Task: estimate the HSE06 result for Pd3Pt5Se8 (P-4).
Answer: formation energy per atom -0.5 eV atom⁻¹

Q: What does r²SCAN give for Mg₂Sc₄Zr₃N₉ (Immm)?
A: The formation energy per atom is -1.9 eV atom⁻¹.

Q: What does r²SCAN give for Ba₃InAsP₂ (Cmce)?
A: The formation energy per atom is -1.1 eV atom⁻¹.

Task: estimate the r²SCAN result for K4Ga3AlO8 (Pca21).
Answer: formation energy per atom -2.2 eV atom⁻¹

Q: What does r²SCANh give for rocksalt magnesium telluride?
A: The formation energy per atom is -1.0 eV atom⁻¹.
Experimentally, MgTe (P63mc) has a formation enthalpy of -208 kJ/mol (powder, tabulated experimental enthalpy).

Q: What does r²SCAN give for ScZrN₂ (P4/mmm)?
A: The formation energy per atom is -2.1 eV atom⁻¹.

Q: What does r²SCAN give for GeSi7 (P-43m)?
A: The formation energy per atom is 0.0 eV atom⁻¹.

Q: What does r²SCAN+rVV10 give for Li₂ThP₂ (P3̄m1)?
A: The formation energy per atom is -1.2 eV atom⁻¹.

Q: What does rev-vdW-DF2 give for ScS₂ (R3m)?
A: The formation energy per atom is -1.3 eV atom⁻¹.

Q: What does r²SCAN give for Cu2CdSnSe3S (Cm)?
A: The formation energy per atom is -0.5 eV atom⁻¹.

Task: estimate the r²SCAN result for LaMg5Sb9Se9S11 (Cm).
Answer: formation energy per atom -0.8 eV atom⁻¹

Q: What does r²SCAN give for ScCu₃Al₂ (P6₃/mmc)?
A: The formation energy per atom is -0.4 eV atom⁻¹.

Q: What does r²SCANh give for BaSrZr2SeS5 (Pmc21)?
A: The formation energy per atom is -2.1 eV atom⁻¹.

Q: What does r²SCAN give for Pd₅Au₂O₈ (C222)?
A: The formation energy per atom is -0.4 eV atom⁻¹.

Task: estimate the optB86b-vdW result for SiTeS (P2₁/c).
Answer: formation energy per atom -0.3 eV atom⁻¹

Q: What does r²SCAN+U give for Ba₁₀Mg₂Al₂RuTa₂W₃O₃₀ (Immm)?
A: The formation energy per atom is -3.0 eV atom⁻¹.

Q: What does GGA-PBEsol give for MnIrP₈ (P1̄)?
A: The formation energy per atom is -0.5 eV atom⁻¹.

Q: What does r²SCANh give for Ti₉SiO₂₀ (I4̄)?
A: The formation energy per atom is -3.3 eV atom⁻¹.

Task: estimate the HSE06+D3 result for ZnPtW₂S₈ (P4₂/mcm).
Answer: formation energy per atom -0.4 eV atom⁻¹

Task: estimate the r²SCAN+rVV10 result for Sb₄TeSe₅ (P2₁/m).
Answer: formation energy per atom -0.3 eV atom⁻¹

Q: What does r²SCAN give for Be₂SeS (P4̄m2)?
A: The formation energy per atom is -1.1 eV atom⁻¹.

Task: estimate the r²SCAN+rVV10 result for LiAgTe (F4̄3m).
Answer: formation energy per atom -0.6 eV atom⁻¹

Q: What does r²SCAN give for PtI₂ (platinum(II) iodide) (Pmna)?
A: The formation energy per atom is -0.2 eV atom⁻¹.
In experiments on PtI2 (phase not stated), the formation enthalpy is -17 kJ/mol (298.15 K).

Task: estimate the r²SCAN result for Mg₃CuGa₄ (P4/mmm).
Answer: formation energy per atom -0.1 eV atom⁻¹